lithium tellurite in P2₁/c by r²SCAN+rVV10 → mean electron effective mass 1.73 m_e
TaMoS₄ in Pmm2 by r²SCAN → formation energy -1.06 eV/atom
CaBe₂Cl₆ in C2/c by r²SCAN+rVV10 → lowest optical vibration 52 cm⁻¹, highest vibration at Γ, with the longitudinal shift 651 cm⁻¹, total width of the hyperbolic ranges 271 cm⁻¹, lowest polar vibration 57 cm⁻¹
AgMoO₂(AsO₄) in Pnma by HSE → calculated least direct gap 3.30 eV
Na2ZnSn5 in I-42d by r²SCAN → density 5.10 g/cm³, energy above competing phases 38 meV/atom, cohesive energy 2.62 eV/atom
spinel-like lithium cobalt oxide by r²SCAN+U → quadrupole coupling of ⁷Li 0.040 MHz
KAuSe in Pmma by r²SCAN, of the electrons alone, at long wavelengths → birefringence 0.767, refractive index 2.162
NaCuO in I4/mmm by r²SCAN → volume 14.9 Å³/atom; vs measured: volume 15.27 Å³/atom (diffraction)
Ti₂W₅Co in P4/mmm by r²SCAN (remark: the magnetic order is undecided) → largest atomic moment 1.32 μB, magnetisation 0.00 T, size of the spin polarisation at Fermi level 0.0 %, lead of parallel spins over the best other order -1 meV per magnetic atom
lithium tetrabromoaluminate in I4̄ by r²SCAN → highest vibration at Γ, without the longitudinal shift 395 cm⁻¹, strongest Raman line between 120 and 400 cm⁻¹ 206 cm⁻¹, scattering efficiency of the strongest Raman line between 120 and 400 cm⁻¹ 113.6 10⁻⁹ per cm and steradian, scattering efficiency of all the Raman lines between 120 and 400 cm⁻¹, longitudinal ones aside 121.1 10⁻⁹ per cm and steradian, share of the strongest Raman line between 120 and 400 cm⁻¹ in the spectrum's area 41 %
CaSiAsBr₃ in P3m1 by r²SCAN+D3 → density 3.70 g/cm³, energy above competing phases 76 meV/atom
SrBe₂As₂ in P3̄m1 by HSE → calculated band gap 1.13 eV
La2Ni2I in Ama2 by GGA-PBEsol → resistivity at 300 K of a square wire 8 nm wide 89.2 μΩ cm
rhombohedral KIO3 in R3m by at 0 K, r²SCAN → largest clamped Pockels coefficient r 10.35 pm/V, clamped n³r in the best direction 63.9 pm/V, largest clamped n³r over the permittivity along the field 7.17 pm/V
CaPdSb in F4̄3m by r²SCAN → net magnetic moment 0.00 μB/atom
Cu3Cl4 in I-42m by r²SCAN → volume 21.1 Å³/atom
BiGeSbO₆ in P312 by r²SCAN → density 7.23 g/cm³, energy above competing phases 4 meV/atom, cohesive energy 4.47 eV/atom
Mg₂Rh in I4/mmm by r²SCAN → resistivity at 300 K of a square wire 8 nm wide in r2SCAN 17.5 μΩ cm
SrAu₂O₄ in I4₁/a by r²SCAN → formation energy -1.25 eV/atom
RbNbB2O6 in Cc by HSE → calculated band gap 5.20 eV
LiVPO₄ in P4₁22 by r²SCAN → formation energy -2.46 eV/atom
SbTeI in Pnma by r²SCAN+rVV10 → calculated Kane energy of the transition across the least direct gap 0.46 eV
ScGaN2 in Pmc21 by r²SCAN+rVV10 → density 4.67 g/cm³, energy above competing phases 216 meV/atom, cohesive energy 5.48 eV/atom
OsBeGe in P3₂12 by r²SCAN → density 12.34 g/cm³, energy above competing phases 29 meV/atom, cohesive energy 5.41 eV/atom
Cs₃BN₂ in Immm by r²SCAN+rVV10 → calculated band gap 1.47 eV
Li₂Ba₃CuAs₃ in P3m1 by r²SCAN → calculated least direct gap 0.82 eV
Na3PoTe2 in Cmcm by r²SCAN+rVV10 → calculated band gap 0.00 eV
Tl2Mg3Cl6 in P-3m1 by r²SCAN+rVV10 → least plasma energy over polarisations 0.00 eV, share of sunlight that a flat surface absorbs 53 %, plasmonic quality −ε1/ε2 at 633 nm 0.00, reflectance at 633 nm 50 %, contrast of the reflectance between polarisations at 633 nm 47 points
SrPd in Pm3̄m by r²SCAN → formation energy -0.53 eV/atom
sodium iodate in Pnma by r²SCAN → volume 14.8 Å³/atom; vs measured: volume 14.94 Å³/atom (diffraction)
SrMgIn₃ in I4̄m2 by r²SCAN → share of sunlight that a flat surface absorbs 42 %, plasmonic quality −ε1/ε2 at 532 nm 0.13, reflectance at 532 nm 58 %, transmittance of daylight through a film 10 nm thick 18 %, contrast of the reflectance between polarisations at 532 nm 5 points
Cs₂K₂CdP₂ in R3̄m by r²SCAN+rVV10 → formation energy -0.46 eV/atom